DFT results

Calculations on ordered ZnS$_{0.5}$Se$_{0.5}$ [P$\bar{4}$m2] with SCAN yield a theoretical minimum vertical band gap of 2.135 eV.
With r²SCAN+rVV10, we obtain for KInTe$_2$ [I4/mcm] (at the lattice parameters of TlInTe$_2$) a theoretical minimum vertical band gap of 1.493 eV.
Experimentally, unstrained InP (cubic (-43m), F-43m) has a band gap of 1.35 eV. With GW (G0W0 from LDA), we obtain for zinc-blende InP [F-43m] (-1.5% uniaxial strain along [001]) a theoretical minimum vertical band gap of 1.208 eV.
As measured, unstrained SrTe (Fm-3m) has a smallest direct gap of 3.6 eV (optical spectroscopy). With GW (G0W0 from PBE), we obtain for NaCl-type SrTe (biaxially strained by +1.6% in the (001) plane) a theoretical minimum vertical band gap of 3.640 eV.
Experimentally, unstrained LiI (Fm-3m) has a band gap of 6.0 eV. Calculations on rock-salt LiI (biaxially strained by -1.5% in the (001) plane) with HSE06@PBE yield a theoretical minimum vertical band gap of 5.514 eV.
Experimentally, BN (hexagonal layered, P63/mmc) has a smallest direct gap of 6.36 eV (film, 300 K, photocurrent excitation spectroscopy). Calculations on w-BN (P = 7.5 GPa) with DFT-PBE yield a theoretical minimum vertical band gap of 8.402 eV.
With DFT-PBEsol, we obtain for cristobalite-type BPO4 [I-4] (+1% biaxial strain in the (100) plane) a theoretical minimum vertical band gap of 7.403 eV.
Experimentally, unstrained CeO2 (cubic fluorite, Fm-3m) has a smallest direct gap of 3.27 eV (powder, UV-vis absorption). With DFT-HSE06, we obtain for ceria (CeO$_2$) (+2.25% biaxial (001) strain at constant perpendicular cell length) a theoretical minimum vertical band gap of 3.406 eV.
With GW (G0W0 from PBE), we obtain for NaLi$_2$Sb [Fm$\bar{3}$m] (P = 7.5 GPa) a theoretical minimum vertical band gap of 3.350 eV.
Calculations on zinc-blende Si$_{0.5}$Ge$_{0.5}$ (+1% biaxial (001) strain at constant perpendicular cell length) with DFT-PBE yield a theoretical minimum vertical band gap of 1.442 eV.
Experiment gives ScCuO2 (3-layer polytype, R-3m) at ambient pressure an optical gap of 3.88 eV (powder, UV-vis absorption spectra). With revPBE, we obtain for delafossite ScCuO$_2$ [R$\bar{3}$m] (P = 5 GPa) a theoretical minimum vertical band gap of 2.235 eV.
Experiment gives CdS (P63mc) at ambient pressure a band gap of 2.4 eV (295 K). Calculations on wurtzite CdS (P = 4 GPa) with DFT-PBEsol yield a theoretical minimum vertical band gap of 1.169 eV.
Calculations on BaAg2S2 [P-3m1] with DFT-r2SCAN yield a theoretical minimum vertical band gap of 1.408 eV.
In experiments on CsCl (Pm-3m) at ambient pressure, the band gap is 8.3 eV. With GW (G0W0 from PBE), we obtain for α-CsCl (P = 1.5 GPa) a theoretical minimum vertical band gap of 7.731 eV.
With RPBE, we obtain for hexagonal Li$_3$P [P6$_3$/mmc] a theoretical minimum vertical band gap of 2.210 eV.
In the lab, unstrained ZnO (P63mc) shows a band gap of 3.2 eV (300 K). Calculations on wurtzite ZnO [P63mc] (-2.25% biaxial strain in the (0001) plane, other dimensions held) with GW (G0W0 from PBE) yield a theoretical minimum vertical band gap of 2.135 eV.
When Mg2Si (Fm-3m) is measured, the smallest direct gap is 2.27 eV (antifluorite, E0 transition at k = 0, tentative assignment, electroreflectance). With HSEsol, we obtain for Mg$_2$Si [Fm$\bar{3}$m] a theoretical minimum vertical band gap of 2.566 eV.
Experiment gives unstrained CaSe (NaCl structure, Fm-3m) a smallest direct gap of 4.9 eV (2 K, at X). With GW (G0W0 from PBE), we obtain for NaCl-type CaSe (biaxially strained by -1.2% in the (001) plane) a theoretical minimum vertical band gap of 4.544 eV.
Measurements on SiO2 (P42/mnm) at ambient pressure find an optical gap of 8.75 eV (single crystal, 290 K, optical absorption threshold). With GW (G0W0 from PBE), we obtain for α-quartz SiO$_2$ [P3$_1$21] (P = 8 GPa) a theoretical minimum vertical band gap of 9.459 eV.
As measured, NaBr (Fm-3m) has a band gap of 7.1 eV. Calculations on rock-salt NaBr with HSE06@PBE yield a theoretical minimum vertical band gap of 5.313 eV.
With DFT-r2SCAN, we obtain for dolomite CaMgC2O6 [R-3] a theoretical minimum vertical band gap of 6.152 eV.
With BLYP, we obtain for CaZn$_2$P$_2$ [P$\bar{3}$m1] (ε_[0001] = -3%, uniaxial) a theoretical minimum vertical band gap of 0.600 eV.
With PBE0@PBE, we obtain for ordered Ge$_{0.5}$Si$_{0.5}$C [R3m] (biaxially strained by +2% in the (0001) plane) a theoretical minimum vertical band gap of 3.580 eV.
With GW (G0W0 from PBEsol), we obtain for layered LiRhO$_2$ [R$\bar{3}$m] a theoretical minimum vertical band gap of 2.598 eV.
In the lab, RbO3I (R3m) shows a band gap of 4.0 eV (powder). With PBE+D3(BJ), we obtain for RbO$_3$I [R3m] a theoretical minimum vertical band gap of 2.594 eV.
When NaCl (NaCl structure, Fm-3m) at ambient pressure is measured, the band gap is 8.6 eV. With GW (G0W0 from PBE), we obtain for NaCl (P = 8 GPa) a theoretical minimum vertical band gap of 8.942 eV.
Calculations on HfSnTe4 [I-4] with r²SCAN+rVV10 yield a theoretical minimum vertical band gap of 0.726 eV.
Experimentally, ZnSe (F-43m) has a band gap of 2.69 eV (direct). Calculations on ZnSe with DFT-HSE06 yield a theoretical minimum vertical band gap of 2.495 eV.
With mBJ, we obtain for antifluorite K$_2$Te a theoretical minimum vertical band gap of 3.981 eV.
With GW (G0W0 from PBE), we obtain for antifluorite Na$_2$Se [Fm$\bar{3}$m] (biaxially strained by +3% in the (001) plane) a theoretical minimum vertical band gap of 3.477 eV.
Experimentally, LaScO3 (Pnma) at ambient pressure has a band gap of 6.0 eV (onset of optical conductivity). Calculations on LaScO$_3$ [P$\bar{6}$m2] (P = 1.5 GPa) with B3LYP yield a theoretical minimum vertical band gap of 3.773 eV.
In the lab, RbI (rocksalt, Fm-3m) at ambient pressure shows a band gap of 6.1 eV. With GLLB-SC, we obtain for rock-salt RbI [Fm-3m] (at 1 GPa) a theoretical minimum vertical band gap of 7.410 eV.